Task: estimate the r²SCAN+rVV10 result for AlBrI2 (No. 12).
Answer: volume 39.4 Å³ per atom

Task: estimate the r²SCAN+rVV10 result for AsNiP (No. 9).
Answer: volume 15.9 Å³ per atom

Q: What does r²SCAN+rVV10 give for AsGa3Sb2 (No. 36)?
A: The volume is 26.3 Å³ per atom.

Task: estimate the r²SCAN+rVV10 result for Ag2CsPS4 (No. 40).
Answer: volume 24.5 Å³ per atom

Task: estimate the r²SCAN+D4 result for LuSeBr (Pmmn).
Answer: volume 29.6 Å³ per atom

Task: estimate the DFT-r2SCAN result for SrLaCu2Sb2 (P-3m1).
Answer: volume 25.5 Å³ per atom

Q: What does DFT-r2SCAN give for Rh3Zr7 (No. 186)?
A: The volume is 20.9 Å³ per atom.

Q: What does r²SCAN+rVV10 give for O8UV2 (No. 12) (no spin)?
A: The volume is 12.8 Å³ per atom.
In the lab, O8UV2 (Pnma) shows a volume of 15.90 Å³/atom (diffraction).

Task: estimate the DFT-r2SCAN result for PSbSe3 (No. 143).
Answer: volume 28.2 Å³ per atom

Q: What does DFT-r2SCAN give for HSnTi3 (No. 194)?
A: The volume is 14.5 Å³ per atom.

Task: estimate the r²SCAN+rVV10 result for AuBrI2 (No. 92).
Answer: volume 33.8 Å³ per atom

Task: estimate the r²SCAN+rVV10 result for Ru2Ge3 (Pbcn).
Answer: volume 15.1 Å³ per atom
Experiment gives it a volume of 15.11 Å³/atom (diffraction).

Task: estimate the DFT-PBEsol result for Nb3Re (Fm-3m).
Answer: volume 16.5 Å³ per atom

Q: What does r²SCAN+rVV10 give for BaH8Mg2Rh (No. 47)?
A: The volume is 11.2 Å³ per atom.

Task: estimate the DFT-r2SCAN result for Ba2GaO6Sb (No. 225).
Answer: volume 13.1 Å³ per atom

Task: estimate the DFT-r2SCAN result for HfMo2 (No. 227).
Answer: volume 17.9 Å³ per atom
In experiments on HfMo2 (Fd-3m), the volume is 17.90 Å³/atom (diffraction).